Simulation summary

Measurements on C20H17ClN2O4 (P1) find a volume of 10.29 Å³/atom (296 K, diffraction). C20H17ClN2O4 [P1] was studied in r2SCAN+rVV10, where its volume equals 9.5 Å³ per atom.

Within r2SCAN+rVV10, monoclinic Y6BiSb2Te3 [C2/m, monoclinic] is found to have a colour CIELAB (L*) of 62, a colour CIELAB (a*) of -3, a colour CIELAB (b*) of -5 and a colour CIELAB (C*) of 6.

Within r2SCAN, hexagonal silver rhodium sulfide AgRhS2 [P63/mmc, hexagonal] is found to have a formation energy of -0.47 eV per atom.

Within r2SCAN, orthorhombic K5SbO4F2 [Amm2, orthorhombic] is found to have a mean Bader basin volume (K) of 20.3 Å³, a mean Bader basin volume (Sb) of 13.9 Å³, a mean Bader basin volume (O) of 20.2 Å³ and a mean Bader basin volume (F) of 18.7 Å³.

Within r2SCAN, trigonal LaPdAuSn intermetallic [P-3m1, trigonal] is found to have a reflectance (450 nm) of 43 %, a reflectance (550 nm) of 42 %, a reflectance (633 nm) of 39 % and a reflectance (650 nm) of 38 %.

monoclinic magnesium protactinium iodide MgPaI6 [C2/m, monoclinic] was studied in r2SCAN+rVV10, where its energy above hull equals 33 meV/atom, its cohesive energy equals 3.30 eV/atom, its density equals 5.21 g/cm³ and its formation energy with spin-orbit coupling equals -1.112 eV/atom.

hexagonal Ti2PtAuAl2 intermetallic [P-6m2, hexagonal] was studied in r2SCAN, where its elastic constant (C11) equals 294 GPa, its elastic constant (C12) equals 126 GPa, its elastic constant (C13) equals 92.8 GPa, its elastic constant (C33) equals 216 GPa and its elastic constant (C44) equals 49.5 GPa.

Within r2SCAN+rVV10, orthorhombic strontium bromide SrBr2 [Pnma, orthorhombic] is found to have a hole mass (along c) of 1.6 m_e, a hole mass (along a) of 2.5 m_e and a hole mass (along b) of 2.5 m_e.